First-principles data

monoclinic mercury(II) iodide (HgI2) (space group C2/m) (on the lattice of CdI2) was studied in HSE06+D3(BJ), where its calculated band gap equals 1.91 eV. Experiment gives unstrained HgI2 (P42/nmc) a band gap of 2.13 eV.
Within HSE06, In6PBi2Sb3 (space group Cm) is found to have a calculated band gap of 0.00 eV.
Sr2Hf2ZrO8 (space group C2/m) was studied in PBEsol, where its calculated band gap equals 4.01 eV.
monoclinic Ir2PtCoGe2Si6 (space group Pm) (-3% biaxial strain in the (001) plane) was studied in LDA, where its calculated band gap equals 0.00 eV.
Within LDA, trigonal Sn2SrBa3O6 (space group P-3m1) is found to have a calculated band gap of 1.88 eV.
Within HSE06, WIr2Co (space group Ama2) is found to have a calculated band gap of 0.00 eV.
monoclinic Mo3W2V2 (space group C2/m) was studied in HSE06, where its calculated band gap equals 0.00 eV.
Cs3H2F (space group P-3m1) was studied in r2SCAN, where its calculated band gap equals 3.20 eV.
tetragonal CmSi2 (space group I41/amd) was studied in HSE06 (remark: doubtful: it relaxed to a cell whose proportions differ from the given one's by over 8%), where its calculated band gap equals 0.00 eV.
Within HSE06, tetragonal In5LiS4Se4 (space group P-42m) (+2% uniaxial strain along [110], other dimensions held) is found to have a calculated band gap of 2.05 eV.
tetragonal Al4BP5 (space group I-4m2) (on the lattice of Ga4BP5) was studied in r2SCAN, where its calculated band gap equals 1.25 eV.
Mn2NbS4 (space group C2/m) was studied in PBEsol+SOC, where its calculated band gap equals 0.00 eV.
Within r2SCAN, rhombohedral Bi (space group R-3m) (-2% biaxial strain in the (10-10) plane) is found to have a calculated band gap of 0.00 eV. When unstrained Bi (R-3m) is measured, the smallest direct gap is 0.01 eV (semimetal, gap at L point, approximate).
trigonal ZrCaSeO6 (space group P312) (-0.8% biaxial strain in the (11-20) plane) was studied in HSE06, where its calculated band gap equals 3.96 eV.
Within HSE06, SnO (space group Pca21) (-1.5% uniaxial strain along [100]) is found to have a calculated band gap of 2.26 eV. Experiment gives unstrained SnO (P4/nmm) a band gap of 0.7 eV (indirect, optical absorption).
Within r2SCAN, monoclinic Hg2Sn4S3Te3 (space group Pm) is found to have a calculated band gap of 0.62 eV.
Cd4GeSiO8 (space group P2/m) was studied in GW (G0W0 from r²SCAN), where its calculated band gap equals 2.21 eV.
rhombohedral GaLuB2O6 (space group R-3) was studied in HSE06, where its calculated band gap equals 6.86 eV.
monoclinic CuBS2 (space group P21) was studied in mBJ, where its calculated band gap equals 1.51 eV. Experiment gives CuBS2 (I-42d) a band gap of 3.61 eV (powder, UV-Vis diffuse reflectance).
rhombohedral Pd5Co (space group R32) (at 3 GPa) was studied in BLYP, where its calculated band gap equals 0.00 eV.
Within r2SCAN, monoclinic C13H11Br2N2Sb (space group Cm) (at 8 GPa) is found to have a calculated band gap of 1.87 eV.
hexagonal AgSr2LiP2 (space group P-6m2) was studied in GW (G0W0 from r²SCAN), where its calculated band gap equals 1.33 eV.
Within RS-DDH, cubic Bi4IrCo3Ti4 (space group P-43m) is found to have a calculated band gap of 0.77 eV.
Within r²SCAN-L, rhombohedral LiNaGeTeO6 (space group R3) (+1% biaxial strain in the (0001) plane) is found to have a calculated band gap of 3.43 eV.
Within GW (G0W0 from PBE), tetragonal Al2Ga3As5 (space group I-4m2) (+3% uniaxial strain along [100]) (remark: doubtful: the k-mesh, or the interpolation on it, may be too coarse) is found to have a calculated band gap of 1.53 eV. In the lab, Al0.40Ga0.60As (alloy, F-43m) shows a band gap of 1.92 eV (film, 296 K, band-edge photoluminescence peak energy, composition by AES).
Within HSE06, rhombohedral Pb2GeSi (space group R3m) is found to have a calculated band gap of 0.00 eV.
monoclinic Ni3PdZr2HfP4 (space group Pm) was studied in PBEsol, where its calculated band gap equals 0.00 eV.
rhombohedral HfVCN (space group R3m) (+1.5% uniaxial strain along [1-100]) was studied in PBEsol, where its calculated band gap equals 0.00 eV.
Within HSE06, orthorhombic NiPdCa (space group Imma) is found to have a calculated band gap of 0.00 eV.
In2Ga4AsPSb4 (space group Cm) (on the lattice of In2Al4AsPSb4) was studied in HSE06, where its calculated band gap equals 0.00 eV.
Within r2SCAN, orthorhombic VTiMo2O8 (space group Cmmm) (remark: not the ground state) is found to have a calculated band gap of 0.00 eV.
Within HSEsol, monoclinic Ni2PtRh2Co3 (space group Cm) is found to have a calculated band gap of 0.00 eV.